First-principles data

compound	symmetry	system	functional	V/N [A^3/atom]	experiment
Si4 Ta1 W1	#12	+3% uniaxial strain along [100]	DFT-PBE	14	-
O4 Ru1 Ti1	#14	-	DFT-PBEsol	9	-
moissanite-6H (SiC)	-	started as P63mc (form 2)	DFT-PBEsol	10	volume 10.36 Å³/atom (6-layer polytype, diffraction)
Co4 Fe3 Ga3 Ni2	#164	-	PET-OMat-S (machine-learned potential)	12	-